Calculations on NaSb3O9 (space group P6/mmm) with PBE yield a cell length a of 7.505 angstrom, a lattice parameter c of 3.968 angstrom, a crystallographic density D_x of 4.566 g/cm^3, a nearest-neighbor distance averaged over all atoms of 2.033 angstrom, a shortest Na nearest-neighbour distance of 2.590 angstrom and a largest Na–ligand distance in the first coordination shell of 2.590 angstrom.

Calculations on ordered Mg0.5Zn0.5O (space group P4/mmm) with LDA yield a cell length a of 2.970 angstrom, a lattice parameter c of 4.190 angstrom, a crystallographic density D_x of 5.469 g/cm^3, a nearest-neighbor distance averaged over all atoms of 2.095 angstrom and a shortest interatomic distance involving Zn of 2.095 angstrom.

With PBE, we obtain for GaAl2N3 (space group Immm) (+1% biaxial strain in the (001) plane) a cell length a of 2.957 angstrom, a length of lattice vector b of 4.181 angstrom, a lattice parameter c of 8.763 angstrom, a crystallographic density D_x of 5.080 g/cm^3, a nearest-neighbor distance averaged over all atoms of 2.054 angstrom and a shortest Ga nearest-neighbour distance of 2.090 angstrom.

With PBEsol, we obtain for TlAlF4 (space group I4/mcm) a cell length a of 5.088 angstrom, a lattice parameter c of 12.70 angstrom, a crystallographic density D_x of 6.207 g/cm^3, a nearest-neighbor distance averaged over all atoms of 1.986 angstrom and a shortest interatomic distance involving Tl of 2.900 angstrom. In the lab, it shows a = 5.142, c = 12.807 Å (diffraction). In the lab, TlAlF4 (tetragonal, P4/mmm) shows a density of 6.09 g/cm³.

Calculations on the hafnium titanium carbide HfTiC (space group R3m) (ε_biax = +0.5% in the (10-10) plane) with PBEsol yield a cell length a of 3.168 angstrom, a lattice parameter c of 14.97 angstrom, a crystallographic density D_x of 9.089 g/cm^3, a nearest-neighbor distance averaged over all atoms of 2.157 angstrom, a shortest C nearest-neighbour distance of 2.107 angstrom and a largest C–ligand distance in the first coordination shell of 2.265 angstrom.

Calculations on ordered Nb0.5Ta0.5Al3 (space group C2/m) (ε_biax = +2% in the (001) plane) with PBE yield a cell length a of 9.616 angstrom, a length of lattice vector b of 3.934 angstrom, a lattice parameter c of 7.662 angstrom, a crystallographic density D_x of 5.494 g/cm^3, a nearest-neighbor distance averaged over all atoms of 2.742 angstrom and a shortest Al nearest-neighbour distance of 2.740 angstrom.

Calculations on SrInTiO4 (space group I4mm) (at 5 GPa) with r²SCAN yield a cell length a of 3.803 angstrom, a lattice parameter c of 12.51 angstrom, a crystallographic density D_x of 5.769 g/cm^3, a nearest-neighbor distance averaged over all atoms of 2.058 angstrom and a ⟨d_NN⟩ (Ti site, 6-fold coordination) of 1.951 angstrom.

With PBEsol, we obtain for ordered In0.5Al0.5P0.5Sb0.5 (space group R3m) (ε_biax = -2.4% in the (0001) plane) a cell length a of 4.112 angstrom, a lattice parameter c of 21.41 angstrom, a crystallographic density D_x of 4.678 g/cm^3, a nearest-neighbor distance averaged over all atoms of 2.529 angstrom, a shortest In nearest-neighbour distance of 2.540 angstrom and a largest In–ligand distance in the first coordination shell of 2.706 angstrom.

With PBE, we obtain for ordered PbHf0.5Ti0.5O3 (space group Pmm2) a cell length a of 4.054 angstrom, a length of lattice vector b of 8.012 angstrom, a lattice parameter c of 4.287 angstrom, a crystallographic density D_x of 8.786 g/cm^3, a nearest-neighbor distance averaged over all atoms of 2.054 angstrom and a shortest O nearest-neighbour distance of 1.765 angstrom.

Calculations on titanium(IV) oxide (space group C2221) with PBE yield a cell length a of 5.938 angstrom, a length of lattice vector b of 10.29 angstrom, a lattice parameter c of 9.683 angstrom, a crystallographic density D_x of 1.794 g/cm^3 and a nearest-neighbor distance averaged over all atoms of 1.817 angstrom. In the lab, TiO2 (α) shows a density of 4.14 g/cm³.

With PBE, we obtain for SnSi2O6 (space group C2) a cell length a of 9.362 angstrom, a length of lattice vector b of 4.962 angstrom, a lattice parameter c of 5.760 angstrom, a crystallographic density D_x of 3.362 g/cm^3, a nearest-neighbor distance averaged over all atoms of 1.668 angstrom and a lattice angle β of the conventional cell of 90.73 deg.

Calculations on the lithium copper chloride LiCuCl2 (space group P4/mmm) with PBE yield a cell length a of 3.633 angstrom, a lattice parameter c of 5.131 angstrom, a crystallographic density D_x of 3.466 g/cm^3 and a nearest-neighbor distance averaged over all atoms of 2.566 angstrom.

Calculations on the lanthanum cobalt titanium oxide La2CoTi3O10 (space group I-4m2) with PBE+U yield a cell length a of 3.840 angstrom and a lattice parameter c of 27.46 angstrom.

With PBE, we obtain for GeSi5N8 (space group Pm) (-1.5% uniaxial strain along [001]) a cell length a of 7.726 angstrom, a length of lattice vector b of 2.960 angstrom, a lattice parameter c of 7.625 angstrom, a crystallographic density D_x of 3.547 g/cm^3, a nearest-neighbor distance averaged over all atoms of 1.744 angstrom and a shortest Ge nearest-neighbour distance of 1.806 angstrom.

Calculations on the lead tin titanium oxide Pb3SnTi2O9 (space group Cm) (uniaxial [010] strain of +0.5%) with LDA (remark: doubtful: the cell may not be fully relaxed) yield a cell length a of 9.781 angstrom, a lattice parameter c of 6.834 angstrom, a crystallographic density D_x of 8.724 g/cm^3, a nearest-neighbor distance averaged over all atoms of 2.014 angstrom, a shortest O nearest-neighbour distance of 1.806 angstrom and a largest O–ligand distance in the first coordination shell of 2.088 angstrom.

With PBE+D3(BJ), we obtain for indium oxide bromide (space group Pmmn) a cell length a of 3.661 angstrom, a length of lattice vector b of 4.097 angstrom, a lattice parameter c of 8.684 angstrom, a crystallographic density D_x of 5.372 g/cm^3, a nearest-neighbor distance averaged over all atoms of 2.333 angstrom and a shortest In nearest-neighbour distance of 2.158 angstrom. As measured, it has a = 3.611 Å (quoted from ICSD 24059, on the paper's own axes).